According to PET-MAD-S 1.6 (machine-learned potential), Ru7Ir (space group Cmm2) (remark: without LO-TO splitting) has an ω_max(Γ) of 229 cm^-1. At the r²SCAN level, indium(I) selenide (In₂Se) (space group R3̄m) (on the lattice of In2S) (remark: without LO-TO splitting) shows an ω_max(Γ) of 160 cm^-1. According to PBEsol, SnGeSi (space group P3̄m1) (+1.8% shear strain between [11-20] and [1-100]) (remark: without LO-TO splitting) has an ω_max(Γ) of 409 cm^-1. At the PET-OMAD-S (machine-learned potential) level, AlB3N3As (space group R3m) (remark: without LO-TO splitting) shows an ω_max(Γ) of 1120 cm^-1. According to AM05, ordered In₀.₅Al₀.₅S (space group I4/mcm) (remark: without LO-TO splitting) has an ω_max(Γ) of 514 cm^-1. According to HSE06+D3(BJ), InSbS₃ (space group Cmc2₁) (+2.4% uniaxial strain along [010], other dimensions held) (remark: without LO-TO splitting) has an ω_max(Γ) of 333 cm^-1. At the r²SCAN level, Cu2Te (space group P63/mmc) (remark: without LO-TO splitting) shows an ω_max(Γ) of 217 cm^-1. According to PBEsol, intermetallic TaW₂Mo (space group Immm) (at 4 GPa) (remark: without LO-TO splitting) has an ω_max(Γ) of 259 cm^-1. According to GFN1-xTB (tight binding), rock-salt GaN (space group Fm-3m) (-3% biaxial strain in the (111) plane, other dimensions held) (remark: without LO-TO splitting) has an ω_max(Γ) of 159 cm^-1. Experimentally, unstrained GaN (F-43m) has a highest zone-centre phonon of 552 cm⁻¹. At the r²SCAN level, Au₄BC (space group P4/mmm) (remark: without LO-TO splitting) shows an ω_max(Γ) of 195 cm^-1. At the r2SCAN+D3(BJ) level, InGaSSe (space group R3m) (remark: without LO-TO splitting) shows an ω_max(Γ) of 313 cm^-1. At the MACE-MPA-0 (machine-learned potential) level, intermetallic Sc₃Rh₂Zn (space group P4/mmm) (remark: without LO-TO splitting) shows an ω_max(Γ) of 221 cm^-1. According to PBEsol, Ba2LaZrO6 (space group C2/m) (at 12 GPa) (remark: without LO-TO splitting) has an ω_max(Γ) of 742 cm^-1. At the GFN1-xTB (tight binding) level, Be₃ZnSeTe₃ (space group Pm) (-1% biaxial strain in the (100) plane) (remark: without LO-TO splitting) shows an ω_max(Γ) of 668 cm^-1. According to optB88-vdW, ordered Cs₀.₅Li₂.₅Bi (space group P3m1) (remark: without LO-TO splitting) has an ω_max(Γ) of 424 cm^-1. According to MACE-MPA-0 (machine-learned potential), LaYInCd (space group F-43m) (remark: without LO-TO splitting) has an ω_max(Γ) of 119 cm^-1. At the PBEsol level, Mo2RuCu (space group P4mm) (remark: without LO-TO splitting) shows an ω_max(Γ) of 231 cm^-1. At the PBEsol level, Rb₂ZrBr₅I (space group I4mm) (remark: without LO-TO splitting) shows an ω_max(Γ) of 228 cm^-1. According to PBEsol, SrAl₂Te₄ (strontium aluminum telluride) (space group P4/nbm) (-2% biaxial strain in the (110) plane) (remark: without LO-TO splitting) has an ω_max(Γ) of 367 cm^-1. At the LDA level, zinc telluride (ZnTe) (remark: without LO-TO splitting) shows an ω_max(Γ) of 192 cm^-1. Experimentally, ZnTe (F-43m) has a highest zone-centre phonon of 177 cm⁻¹ (zinc blende, single crystal, 300 K, off-resonance Raman). According to PBEsol, Zn₆TeS₄Se (space group Cm) (remark: without LO-TO splitting) has an ω_max(Γ) of 326 cm^-1. According to PBEsol, GaAl₂N₃ (gallium aluminum nitride) (space group I4̄m2) (remark: without LO-TO splitting) has an ω_max(Γ) of 765 cm^-1. At the HISS level, CsNa2ScCl6 (space group R3) (remark: without LO-TO splitting) shows an ω_max(Γ) of 306 cm^-1. According to PET-OMAD-S (machine-learned potential), PtCu3 (space group Pm-3m) (+3% uniaxial strain along [110]) (remark: without LO-TO splitting) has an ω_max(Γ) of 234 cm^-1. At the rVV10 level, InSbTe3 (space group R3m) (remark: without LO-TO splitting) shows an ω_max(Γ) of 149 cm^-1. According to PBEsol, TaGeSb (space group P4/nmm) (remark: without LO-TO splitting) has an ω_max(Γ) of 237 cm^-1. At the rVV10 level, ZrHfS3Te (space group P3m1) (+1% biaxial strain in the (0001) plane) (remark: without LO-TO splitting) shows an ω_max(Γ) of 304 cm^-1. At the r²SCAN level, Ce₂N₂Se (space group P3̄m1) (-3% biaxial strain in the (0001) plane) (remark: without LO-TO splitting) shows an ω_max(Γ) of 453 cm^-1. At the r²SCAN level, intermetallic ScPdAg (space group Cmcm) (+3% shear strain between [010] and [100]) (remark: without LO-TO splitting) shows an ω_max(Γ) of 241 cm^-1. According to PBEsol, V₃CN₂ (space group Ima2) (remark: without LO-TO splitting) has an ω_max(Γ) of 762 cm^-1. At the PET-OMat-S (machine-learned potential) level, intermetallic VCu (space group P4/mmm) (on the lattice of VPt) (remark: without LO-TO splitting) shows an ω_max(Γ) of 214 cm^-1. At the PET-OMAD-S+D3(BJ) (machine-learned potential) level, LiBa2AgP2 (space group P-6m2) (remark: without LO-TO splitting) shows an ω_max(Γ) of 377 cm^-1.